Calculated properties

With SevenNet-l3i5 (machine-learned potential), we obtain for CdPtH6 (#148) (remark: without LO-TO splitting) a highest-frequency Γ mode without LO–TO splitting of 1795 cm⁻¹. With GFN1-xTB (tight binding), we obtain for AlB3N2P2 (#156) (remark: without LO-TO splitting) a highest-frequency Γ mode without LO–TO splitting of 867 cm⁻¹. Calculations on In2SnO5 (#62) with SevenNet-l3i5 (machine-learned potential) (remark: without LO-TO splitting) yield a highest-frequency Γ mode without LO–TO splitting of 820 cm⁻¹. With EAM (force field), we obtain for TiMoCoAl (#47) (under biaxial strain of -1.5% in the (010) plane) (remark: doubtful: it relaxed to a cell whose proportions differ from the given one's by over 8%; without LO-TO splitting) a highest-frequency Γ mode without LO–TO splitting of 326 cm⁻¹. Calculations on a freestanding sheet of indium monotelluride with PET-OMat-S (machine-learned potential) (remark: without LO-TO splitting) yield a highest-frequency Γ mode without LO–TO splitting of 193 cm⁻¹. Calculations on CuZn2O3 (Cm) with SevenNet-0 (machine-learned potential) (remark: without LO-TO splitting) yield a highest-frequency Γ mode without LO–TO splitting of 499 cm⁻¹. With r2SCAN+rVV10, we obtain for a freestanding sheet of aluminum nitride (biaxially strained in plane by +1.6%) (remark: without LO-TO splitting) a highest-frequency Γ mode without LO–TO splitting of 833 cm⁻¹. Calculations on ordered Ta0.25Nb0.75P (#25) with PET-MAD-S 1.6 (machine-learned potential) (remark: without LO-TO splitting) yield a highest-frequency Γ mode without LO–TO splitting of 362 cm⁻¹. With SevenNet-0 (machine-learned potential), we obtain for ordered Ca0.5Sr0.5NbO3 (#123) (remark: without LO-TO splitting) a highest-frequency Γ mode without LO–TO splitting of 659 cm⁻¹. With GGA-PBE, we obtain for lanthanum yttrium sulfide (#156) (uniaxial ε_[0001] = +3.6%, ε⊥ = 0) (remark: without LO-TO splitting) a highest-frequency Γ mode without LO–TO splitting of 272 cm⁻¹. With WC, we obtain for PbCd2SSe2 (#164) (under biaxial strain of +2.4% in the (0001) plane) (remark: without LO-TO splitting) a highest-frequency Γ mode without LO–TO splitting of 206 cm⁻¹. With PET-OMat-S (machine-learned potential), we obtain for TiNbAl6 (#65) (uniaxial strain ε = -1.5% along [100]) (remark: without LO-TO splitting) a highest-frequency Γ mode without LO–TO splitting of 396 cm⁻¹. Calculations on KAg2I3 (Cmcm) with GGA-PBEsol (remark: without LO-TO splitting) yield a highest-frequency Γ mode without LO–TO splitting of 164 cm⁻¹. Calculations on a freestanding sheet of Ge2PBr (biaxially strained in plane by +2%) with MACE-MPA-0 (machine-learned potential) (remark: without LO-TO splitting) yield a highest-frequency Γ mode without LO–TO splitting of 348 cm⁻¹. Calculations on SnGe2C (#156) with LDA (remark: without LO-TO splitting) yield a highest-frequency Γ mode without LO–TO splitting of 694 cm⁻¹. With GGA-PBE, we obtain for CuAu-I ordered InGaAs2 (P-4m2) (remark: without LO-TO splitting) a highest-frequency Γ mode without LO–TO splitting of 224 cm⁻¹. With PET-MAD-S 1.6 (machine-learned potential), we obtain for Ga2CS (P3m1) (remark: without LO-TO splitting) a highest-frequency Γ mode without LO–TO splitting of 643 cm⁻¹. Calculations on ordered Sn0.5Ge0.5Te2 (#164) with rVV10 (remark: without LO-TO splitting) yield a highest-frequency Γ mode without LO–TO splitting of 133 cm⁻¹. With PET-OMat-S (machine-learned potential), we obtain for VTi3Si3Ge (#6) (remark: without LO-TO splitting) a highest-frequency Γ mode without LO–TO splitting of 444 cm⁻¹. With MACE-MPA-0 (machine-learned potential), we obtain for ruthenium diarsenide (#58) (in the unit cell of RuP2) (remark: without LO-TO splitting) a highest-frequency Γ mode without LO–TO splitting of 377 cm⁻¹. Calculations on tantalum pentoxide (#65) (uniaxial ε_[010] = +2%, ε⊥ = 0) with GGA-PBE (remark: without LO-TO splitting) yield a highest-frequency Γ mode without LO–TO splitting of 784 cm⁻¹. With GGA-PBEsol, we obtain for titanium nitride (uniaxial strain ε = +1.5% along [110]) (remark: without LO-TO splitting) a highest-frequency Γ mode without LO–TO splitting of 538 cm⁻¹. Calculations on Ru2Ni3Si10 (I4/mmm) with PET-OMat-S (machine-learned potential) (remark: without LO-TO splitting) yield a highest-frequency Γ mode without LO–TO splitting of 380 cm⁻¹. With PET-MAD-S 1.6 (machine-learned potential), we obtain for ZrPtGe (#216) (remark: without LO-TO splitting) a highest-frequency Γ mode without LO–TO splitting of 203 cm⁻¹. With GGA-PBEsol, we obtain for ordered CuSe0.5Te0.5 (#187) (remark: without LO-TO splitting) a highest-frequency Γ mode without LO–TO splitting of 189 cm⁻¹. Calculations on ordered GeTe0.25Se0.75 (#160) (pressure: 4 GPa) with GGA-PBEsol (remark: without LO-TO splitting) yield a highest-frequency Γ mode without LO–TO splitting of 165 cm⁻¹. With GGA-PBEsol, we obtain for PbGe (#216) (remark: without LO-TO splitting) a highest-frequency Γ mode without LO–TO splitting of 179 cm⁻¹. Calculations on ordered Ge0.25Si0.75 (#115) with GGA-PBE (remark: without LO-TO splitting) yield a highest-frequency Γ mode without LO–TO splitting of 478 cm⁻¹. Measurements on Ge0.25Si0.75 (diamond-type random alloy, Fd-3m) find a highest zone-centre phonon of 502 cm⁻¹ (film, 300 K, Raman scattering). Calculations on RbCuTe (#129) (under biaxial strain of +0.5% in the (001) plane) with GGA-PBE (remark: without LO-TO splitting) yield a highest-frequency Γ mode without LO–TO splitting of 114 cm⁻¹. With PET-OMat-S (machine-learned potential), we obtain for Ni2CuAg (Amm2) (remark: without LO-TO splitting) a highest-frequency Γ mode without LO–TO splitting of 249 cm⁻¹. Calculations on Ga3Zn (Pm-3m) with GGA-PBEsol (remark: without LO-TO splitting) yield a highest-frequency Γ mode without LO–TO splitting of 165 cm⁻¹. Calculations on InAl5P6 (#157) with MACE-MPA-0+D3(BJ) (machine-learned potential) (remark: without LO-TO splitting) yield a highest-frequency Γ mode without LO–TO splitting of 425 cm⁻¹.